Computed values

InGaN2 (P3m1) (+2% biaxial strain in the (10-10) plane) was studied in DFT (PBEsol), where its average volume per atom equals 13.7 A^3/atom.
A 2D form of In2SbBr was studied in vdW-DF-C09 (remark: doubtful), where its CBM depth below vacuum equals 3.01 eV.
In experiments on ZrO2 (P21/c), the volume is 11.70 Å³/atom (diffraction). baddeleyite (zirconium oxide) was studied in DFT-LDA, where its average volume per atom equals 11.3 A^3/atom.
Within DFT (PBE), trigonal Ga2NSb (P3m1) is found to have an average volume per atom of 20.0 A^3/atom.
orthorhombic GeSi2C2Sn (Imm2) was studied in PBEsol+D3(BJ), where its electronic DOS in a window of about ±0.2 eV centered on the Fermi energy equals 0.262 states/eV per atom.
Within PET-OMat-S (machine-learned potential), tetragonal Pb3SSe2 (I4/mmm) is found to have an average volume per atom of 29.1 A^3/atom.
Ba2FeNbO6 (P4/mmm) (-2% biaxial strain in the (001) plane) was studied in DFT (PBEsol), where its electronic DOS in a window of about ±0.2 eV centered on the Fermi energy equals 0.230 states/eV per atom, its degree of spin polarisation around EF equals -47.43 %, its maximum spin magnetic moment on a single atom equals 3.176 μ_B, its elastic strain energy equals 10.87 meV atom⁻¹ and its avg. in-plane stress (+ = tension) equals -6.456 GPa.
Within r2SCAN meta-GGA, tetragonal lithium palladium cobalt fluoride (LiPdCoF6) (P4_2nm) is found to have a net magnetic moment μ of 0.22 μ_B/atom.
Within DFT (PBEsol), Li2CdZnP2 (R3m) (+1% biaxial strain in the (0001) plane) (remark: doubtful) is found to have a one-third of the trace of the high-frequency dielectric tensor of 10.73 and an orientationally averaged refractive index in the long-wavelength limit of 3.276.
In the lab, unstrained Al4C3 (R-3m) shows a volume of 11.42 Å³/atom (diffraction). Within PET-OMAD-S (machine-learned potential), rhombohedral tetraaluminium tricarbide ((0001) in-plane biaxial strain of -1.5%) is found to have an average volume per atom of 11.2 A^3/atom.
Within r2SCAN meta-GGA, epsilon-TiH2 (I4/mmm) (+1% biaxial strain in the (110) plane) is found to have an electronic DOS in a window of about ±0.2 eV centered on the Fermi energy of 0.363 states/eV per atom, a mean magnitude of the group velocity on the Fermi surface of 2.457 10⁵ m/s, an elastic strain energy of 0.314 meV atom⁻¹ and an avg. in-plane stress (+ = tension) of 0.331 GPa.
Experiment gives Bi3Se4 (R-3m) a = 4.29, c = 41.1 Å. rhombohedral bismuth selenide (Bi3Se4) (R-3m) was studied in PBE+D3(BJ), where its a-axis lattice constant equals 4.323 angstrom, its c lattice constant equals 36.73 angstrom, its crystal density equals 7.901 g/cc, its mean nearest-neighbour distance equals 2.913 angstrom, its d_min(Bi–first shell) equals 2.867 angstrom and its longest center-to-vertex distance in the Bi coordination polyhedron equals 3.147 angstrom.
orthorhombic barium strontium tin oxide (Ba2SrSn3O9) (Cmmm) was studied in rigid-ion Morse (force field), where its lowest optical-branch frequency at the BZ center (negative for an imaginary mode) equals 87.26 cm-1.
hexagonal aluminium monoxycarbide (Al2CO) (P-6m2) (P = 3 GPa) was studied in DFT (PBEsol), where its (V − V0)/V0 equals -1.617 %.
Within DFT (PBE), tetragonal lead tin titanium oxide (Pb2SnTiO6) (P4/mmm) (remark: doubtful) is found to have a hole effective mass (harmonic mean over directions) of 0.500 mₑ.
Within DFT (PBE), Cs2CuF6 (Fm-3m) is found to have a net magnetic moment μ of 0.11 μ_B/atom.